Q: What does r²SCAN give for KTlI2 (Cm)?
A: The calculated band gap is 3.06 eV.

Task: estimate the r²SCAN result for rubidium palladium gold oxide (RbPd2AuO4) (I4/mmm, tetragonal) (no spin).
Answer: density 7.75 g/cm³ and cohesive energy 3.55 eV/atom

Task: estimate the r2SCAN+U result for dysprosium iron oxide (DyFe15O24) (R3m, rhombohedral).
Answer: volume 11.1 Å³/atom

Q: What does r²SCAN give for BaSi2O2N2 (Cmc2_1, orthorhombic)?
A: The density is 4.53 g/cm³, the energy above competing phases is -5 meV/atom and the cohesive energy is 6.09 eV/atom.

Q: What does PBE give for cesium ruthenium phosphide (CsRuP) (P4/nmm, tetragonal)?
A: The formation energy is -0.56 eV/atom.

Task: estimate the r²SCAN result for NiGeTe (Pc, monoclinic) (no spin).
Answer: density 7.67 g/cm³, cohesive energy 3.75 eV/atom and states at Fermi level 0.263 per eV per atom

Task: estimate the r2SCAN+D4 result for S2O3F4 (P-1, triclinic).
Answer: calculated band gap 4.43 eV

Task: estimate the HSE06 result for cesium nickel antimonide (Cs2NiSb2) (I4/m, tetragonal).
Answer: calculated band gap 0.00 eV

Q: What does r²SCAN give for yttrium hafnate (Amm2, orthorhombic)?
A: The formation energy is -3.74 eV/atom.

Task: estimate the PBE result for SmSI (R-3m, rhombohedral).
Answer: volume 36.2 Å³/atom
In experiments on it, the volume is 32.42 Å³/atom (diffraction).

Task: estimate the HSE06 result for CsBiCdTe3 (Cmcm).
Answer: calculated band gap 1.38 eV

Task: estimate the DD-r2SCANH with spin-orbit coupling result for Ba3Y2O6 (I4/mmm).
Answer: excess of the least direct gap over the band gap by DD-r2SCANH 0.00 eV